When AlNbC$_2$ (space group #186) (on the lattice of GaNbC2) is calculated with PET-OMAD-S (machine-learned potential) (remark: without LO-TO splitting), the highest optical phonon frequency at Γ is 779 cm-1.

We ran DFT-PBEsol on AuGa$_3$ (space group #38) (+4.5% biaxial strain in the (001) plane, other dimensions held) and found that its density of states within about 0.2 eV of the Fermi energy is 0.401 states/eV per atom and its mean in-plane stress σ$_∥$ (positive = tensile) is 4.611 GPa.

We ran DFT-PBEsol on Pb$_5$C$_4$Ge (space group #160) (at 2 GPa) and found that its relative volume variation is -2.488 %.

When Y3AlN4 (space group I4/mmm) (Immm order with 50% unlike pairs) is calculated with PET-MAD-S 1.6 (machine-learned potential), the ΔE vs. Cmmm order is -2.108 meV per atom.

We ran DFT-PBEsol on PbSi2N4 (space group P21/m) (remark: doubtful) and found that its hole conductivity effective mass (directional harmonic mean) is 1.566 m_0.

When cubic perovskite BaTiO$_3$ (+2% biaxial strain in the (001) plane) is calculated with DFT-PBE, the volume is 13.4 Å³ per atom. In the lab, unstrained BaTiO3 (Pm-3m) shows a volume of 13.14 Å³/atom (298 K, diffraction).

We ran PBE0@PBE on Na$_4$ZrCO$_6$ (space group #5) (+1.5% biaxial strain in the (010) plane) and found that its theoretical E$_{gap}$ is 5.72 eV.

We ran DFT-r2SCAN on AlGaMgO$_4$ (space group #160) (at 6 GPa) and found that its hole conductivity effective mass (directional harmonic mean) is 1.148 m_0.

When InGa$_3$O$_6$ (space group #148) (R-3 order with 50% unlike pairs) is calculated with GFN1-xTB (tight binding), the volume is 11.0 Å³ per atom.

When AuCu3-type YSn$_3$ (on the lattice of YPb3) is calculated with DFT (LDA), the mean nearest-neighbour distance is 3.366 Å and the avg. NN distance at the Sn site (12 neighbors) is 3.366 Å.

When ZrTiSi$_4$ (space group #22) is calculated with DFT-r2SCAN, the density of states within about 0.2 eV of the Fermi energy is 0.337 states/eV per atom.

When Zn2SSe (space group R3m) (-1.2% uniaxial strain along [0001]) is calculated with PW91, the volume is 21.6 Å³ per atom.

We ran DFT-r2SCAN on rutile-type ZrO2 (space group P42/mnm) and found that its theoretical E$_{gap}$ is 4.13 eV. Experiment gives ZrO2 (phase not stated) a band gap of 5.8 eV (gate oxide).

When ZnSnO$_2$ (space group #129) is calculated with rev-vdW-DF2, the cell parameter a is 3.941 Å, the lattice parameter c is 8.801 Å, the D$_{calc}$ is 5.249 g/cm3, the mean nearest-neighbour distance is 2.141 Å, the shortest Sn–X distance (X in the first shell) is 2.270 Å and the maximum first-shell Sn–neighbour separation r$_{max}$ is 2.270 Å.

When Ni3Sn-type La3Al (space group P63/mmc) is calculated with DFT-PBE, the formation enthalpy is -0.21 eV per atom.

We ran DFT-PBEsol on KTlCr2F6 (space group Fm-3m) and found that its volume is 14.2 Å³ per atom.

We ran DFT-PBEsol on an isolated sheet of CrGeTe$_3$ and found that its IP is 4.87 eV.

We ran PBE+U on Na$_2$ZnV$_3$O$_8$ (space group #166) and found that its maximum spin magnetic moment on a single atom is 1.040 μB.

We ran DFT-PBEsol on SrTiO$_3$ (space group #99) (+0.8% biaxial strain in the (001) plane) (remark: doubtful) and found that its hole conductivity effective mass (directional harmonic mean) is 1.169 m_0.

When CuFeI$_4$ (space group #8) is calculated with DFT (LDA), the density of states within about 0.2 eV of the Fermi energy is 1.202 states/eV per atom, the spin polarization P close to the Fermi level is -41.01 % and the maximum spin magnetic moment on a single atom is 3.239 μB.

We ran vdW-DF-cx on a sheet of VPt2Te6 and found that its density of states within about 0.2 eV of the Fermi energy is 0.572 states/eV per atom, its spin polarization P close to the Fermi level is 68.69 % and its maximum spin magnetic moment on a single atom is 1.870 μB.

We ran DFT (LDA) on SnGe3SSe3 (space group Pm) (+1.2% uniaxial strain along [010]) and found that its volume is 21.8 Å³ per atom.

We ran DFT (LDA) on HfGeO$_4$ (space group #119) (on the lattice of HfSiO4) and found that its static dielectric constant is 10.3.

When CdZn$_2$O$_3$ (space group #119) (-0.75% biaxial strain in the (001) plane) is calculated with HSE06@PBE, the theoretical minimum direct energy gap is 1.719 eV.